Simulation summary

## SrBi2O6 in P-31m
r2SCAN results
length of lattice vector a: 5.571 angstrom
c lattice constant: 5.366 angstrom
crystal density: 6.926 g/cm3
average distance from each atom to its closest neighbor: 2.163 angstrom
experimental value: a = 5.541, c = 5.34 Å (diffraction)

## rhombohedral LaAlO3 in R-3c, No. 167, under biaxial strain of -1.5% in the (0001) plane
r2SCAN results
length of lattice vector a: 5.288 angstrom
c lattice constant: 13.20 angstrom
crystal density: 6.668 g/cm3
average distance from each atom to its closest neighbor: 2.014 angstrom
shortest O–neighbor distance in the first coordination shell: 1.885 angstrom
longest O bond length in the first coordination shell: 1.885 angstrom
experimental value: unstrained LaAlO3 (pseudo-cubic perovskite, R-3c): a = 3.79 Å (single crystal, pseudo-cubic lattice parameter); unstrained LaAlO3 (pseudocubic perovskite, R-3c): density 6.51 g/cm³ (single crystal, 298 K)